With vdW-DF3-opt2, we obtain for ordered HfS1.5Te0.5 (P3m1) a volume per atom of 24 Å^3/atom.
With DFT-PBEsol, we obtain for Cu3AgCo (R3m) (-3% biaxial strain in the (0001) plane) a volume per atom of 12 Å^3/atom.
With DFT-PBEsol, we obtain for PtVTi2 (Ama2) a volume per atom of 15 Å^3/atom.
Calculations on In4Al3Sb7 (R3m) (+3% biaxial strain in the (0001) plane) with MACE-MPA-0 (machine-learned potential) yield a volume per atom of 35 Å^3/atom.
With PET-OMAD-S (machine-learned potential), we obtain for NbZrCAs (P-3m1) (+2.4% biaxial strain in the (10-10) plane) a volume per atom of 15 Å^3/atom.
Calculations on GaNa2H5 (P4/mmm) with DFT-HSE06 yield a volume per atom of 12 Å^3/atom.
In experiments on unstrained FeB4 (Pnnm), the volume is 7.28 Å³/atom (diffraction). Calculations on FeB4 (Pnnm) (+1% uniaxial strain along [010]) with MACE-MPA-0 (machine-learned potential) yield a volume per atom of 7 Å^3/atom.
Calculations on Co2NbB4 (Immm) with TM yield a volume per atom of 8 Å^3/atom.
With PET-OMat-S+D3(BJ) (machine-learned potential), we obtain for ZrS3 (P21/m) a volume per atom of 20 Å^3/atom.
Calculations on AgCuBa4O8 (Cmmm) with DFT-PBEsol yield a volume per atom of 15 Å^3/atom.
Calculations on FeMn (P6mm) with DFT-r2SCAN yield a volume per atom of 14 Å^3/atom.
Calculations on Al5CuPt4 (P4/mmm) with DFT-PBEsol yield a volume per atom of 14 Å^3/atom.
Calculations on FePt2Pd (Pmmm) with PET-OMat-S (machine-learned potential) yield a volume per atom of 14 Å^3/atom.
Calculations on ordered LuTe0.5S0.5 (R-3m) with DFT-PBEsol yield a volume per atom of 22 Å^3/atom.
With DFT-r2SCAN, we obtain for VNiGe (P-6m2) a volume per atom of 13 Å^3/atom.
When unstrained Ag2CO3 (P21/m) is measured, the volume is 12.57 Å³/atom (diffraction). With BEEF-vdW, we obtain for monoclinic Ag2CO3 (-0.75% uniaxial strain along [100]) a volume per atom of 14 Å^3/atom.
Calculations on Fe2Pb2NaN3 (C2/c) with PET-OMat-S (machine-learned potential) yield a volume per atom of 20 Å^3/atom.
When NbO2 (I41/a) is measured, the volume is 11.69 Å³/atom (diffraction). With MACE-MPA-0 (machine-learned potential), we obtain for alpha-NbO2 (I41/a) a volume per atom of 12 Å^3/atom.
With r2SCAN+D3(BJ), we obtain for 1T-SiTe2 (P-3m1) (-2.4% uniaxial strain along [1-100]) a volume per atom of 28 Å^3/atom.
Calculations on LiLa2FeO6 (R-3) (-2% biaxial strain in the (11-20) plane) with DFT-HSE06 (remark: not the ground state) yield a volume per atom of 11 Å^3/atom.
With DFT-HSE06, we obtain for WZnCd2O6 (P21/c) a volume per atom of 12 Å^3/atom.
Calculations on Cu2Au3Sn (Cmmm) with DFT (LDA) yield a volume per atom of 16 Å^3/atom.
Experimentally, Nb2CoO6 (Pbcn) has a volume of 11.32 Å³/atom (diffraction). With DFT-HSE06, we obtain for Nb2CoO6 (C2/m) a volume per atom of 12 Å^3/atom.
Calculations on ordered Ca2AsCl0.5I0.5 (R3m) (R3m order with 10% unlike pairs) with MACE-MPA-0 (machine-learned potential) yield a volume per atom of 30 Å^3/atom.